Lattice constant a: calculated and measured

NiAs-type PtSb: calculated: PBE 4.222 Å; PBEsol 4.172 Å; r²SCAN 4.176 Å | measured: 4.13 Å (NiAs type); 4.14 Å (NiAs type); 4.12 Å (diffraction); 4.138 Å (NiAs type)
Tl2ZnF4 (I4/mmm): calculated: r²SCAN 4.099 Å; HSE06 4.151 Å | measured: 4.105 Å (K2NiF4 type)
Sr5Al9 (R-3m): calculated: PBE 5.866 Å | measured: 5.881 Å (diffraction)
PbFe12O19 (P63/mmc): calculated: LDA 5.472 Å; PBEsol 5.581 Å; PBE0 5.883 Å | measured: 5.877 Å (M-type hexagonal ferrite); 5.889 Å; 5.78 Å (diffraction)